Computed values

At the PBEsol level, a (110)-oriented Co5Si surface (space group P4/mmm, no. 123) (5.4 Å film) shows a mean nearest-neighbour (NN) spacing of 2.323 Å, a film thickness measured between the outermost atomic centers of 4.160 Å and a shortest interatomic distance of 2.256 Å.

According to MS-B86bl, a neutral Ca vacancy in CaNiCuSi2 (space group I-4m2) (25-atom cell) has an electronic DOS in a window of about ±0.4 eV centered on the Fermi energy of 0.490 states/eV per atom.

At the PET-OMat-S (machine-learned potential) level, neutral antisite Au on the Zn sublattice in CaAu6Zn6 (space group P6/mmm, no. 191) (39-atom cell, from the pure elements) shows an E_form of 0.13 eV.

According to r2SCAN, Ti5Co4Al (space group P4/mmm, no. 123) (remark: doubtful: it relaxed to a cell whose proportions differ from the given one's by over 8%) has a minimum optical phonon frequency ω_min at the Γ point (imaginary modes negative) of 83.67 cm-1.

According to PBEsol+DMFT, Nb2Co7 (space group C2/m, no. 12) has a calculated band gap of 0.00 eV.

At the r²SCAN+SOC level, a (11-20)-oriented Hf2S surface (space group P-3m1, no. 164) (5.1 Å film) shows an electron work function of 3.51 eV.

At the PBEsol level, Cs3AuO (space group P63/mmc, no. 194) shows a mean atomic volume of 36.1 Å^3/atom. Measurements on Cs3AuO (P63/mmc) find a volume of 37.49 Å³/atom (diffraction).

At the PET-OMat-S+D3(BJ) (machine-learned potential) level, Ga6N5P (space group R3, no. 146) shows a mean atomic volume of 12.8 Å^3/atom.